Calculated properties

We ran r²SCAN on ordered LaCu2Ga1.5Al0.5 (P-4m2, tetragonal) and found that its electrons per atom (filled shells, Ga 4s) is 1.3, its band centre from the Fermi level (filled shells, Ga 4s) is -6.34 eV, its electrons per atom (filled shells, Ga 4p) is 2.5, its band centre from the Fermi level (filled shells, Ga 4p) is -2.38 eV, its electrons per atom (filled shells, Al 3p) is 2.3 and its band centre from the Fermi level (filled shells, Al 3p) is -2.81 eV.
We ran r²SCAN on Sr2Ni5Ga4 (Fmmm, orthorhombic) and found that its mean Bader charge (Sr) is 1.36 e, its mean Bader charge (Ni) is -0.50 e and its mean Bader charge (Ga) is -0.06 e.
We ran r²SCAN on TiSbTe (Immm, orthorhombic) and found that its volume is 23 Å³ per atom.
We ran r2SCAN shifted to the HSE06 gap on AlMo4S8 (F-43m, cubic) and found that its refractive index at long wavelengths is 3.30, its electronic permittivity is 10.9, its refractive index at 589 nm is 3.54, its onset of direct absorption at 1 per μm is 1.11 eV, its calculated onset above band gap is 0.11 eV and its onset of direct absorption at 10 per μm is 1.35 eV.
When Zr6PtSe2 (P-62m) is calculated with r²SCAN, the width of hyperbolic range is 0.06 eV and the mean interband ε2 from 800 to 2500 nm is 48.
We ran r2SCAN+rVV10 on K3CePu2S6 (C2/m, monoclinic) and found that its volume is 27 Å³ per atom.
We ran r²SCAN on LiCu(SO4)(OH) (P21/m) and found that its magnetisation is 0.12 T.
When Ti2NiPt2CuZn2 (P-4m2, tetragonal) is calculated with r²SCAN, the states at the Fermi level is 0.53 per eV per atom.
We ran r²SCAN on Mg5Pt6Sb (Immm, orthorhombic) and found that its volume is 16 Å³ per atom.
We ran r²SCAN on CsRbGeO3 (C2/m, monoclinic) and found that its energy of formation is -1.9 eV per atom.
When beta-glycine (aminoethanoic acid) is calculated with r2SCAN+rVV10, the nearest neighbours (H–N) is 1.03 Å, the nearest neighbours (C–H) is 1.09 Å and the nearest neighbours (C–O) is 1.26 Å.
We ran r2SCAN+rVV10 on NbSe2 (R-3m) and found that its plasma frequency is 4.06 eV, its rms Fermi velocity is 4.72 ×10⁵ m/s, its resistivity times mean free path is 15.1 ×10⁻¹⁶ Ω m², its lowest plasma frequency is 1.75 eV, its highest plasma frequency is 4.81 eV and its resistivity times mean free path along best axis is 11.1 ×10⁻¹⁶ Ω m². In the lab, NbSe2 (P63/mmc) shows a plasma energy of 2.71 eV (in the basal plane, conductivity sum rule to 8).
We ran r2SCAN+U on Cs2LiWF6 (Pmmn, orthorhombic) and found that its energy above hull is 39 meV/atom and its density is 5.53 g/cm³.
We ran r2SCAN+rVV10 on Ba8BiAs3I4 (R-3m, rhombohedral) and found that its quadrupole coupling size (As) is 22.3 MHz and its highest NQR line (As) is 11.6 MHz.
When W3CrB4 (Imm2, orthorhombic) is calculated with r²SCAN, the calculated band gap is 0.0 eV.
When RaTl2Po2 (R-3m, rhombohedral) is calculated with r2SCAN + SOC, the valence spin splitting is 0.00 meV, the valence spin splitting coefficient α is 0.00 eV Å, the conduction spin splitting is 0.00 meV and the conduction spin splitting coefficient α is 0.00 eV Å.
We ran r2SCAN + SOC on Ca2SiSe4 (Ama2, orthorhombic) and found that its valence spin splitting is 4 meV, its valence spin splitting coefficient α is 0.14 eV Å and its conduction spin splitting is 0.00 meV.
When NH4MnPO4·H2O (Pnma, orthorhombic) is calculated with HSE06, the calculated band gap is 4.9 eV.
When Y2Au3Ga2 (C2/m) is calculated with r²SCAN, the states at Fermi level with spin-orbit coupling is 0.45 per eV per atom.
We ran r²SCAN on Zr4CuSnC2 (P-6m2, hexagonal) and found that its permittivity at 633 nm (ε1) is 6.7 and its permittivity at 633 nm (ε2) is 16.
When CsPdTe (C2/m, monoclinic) is calculated with r2SCAN+rVV10, the reflectance (450 nm) is 22 %, the reflectance (550 nm) is 15 %, the reflectance (633 nm) is 25 % and the reflectance (650 nm) is 27 %.
We ran r²SCAN on LaRhZn11 (C2/m, monoclinic) and found that its resistivity times mean free path along worst axis is 21.5 ×10⁻¹⁶ Ω m².
When Zr8Ge2C3N3 (P-3m1, trigonal) is calculated with r²SCAN, the interband ε2 (3 eV) is 10 and the interband ε2 (5 eV) is 7.6.
When HfMn2Pt8 (C2/m, monoclinic) is calculated with r²SCAN, the mean Bader charge (Hf) is 2.00 e, the mean Bader charge (Mn) is 1.03 e and the mean Bader charge (Pt) is -0.51 e.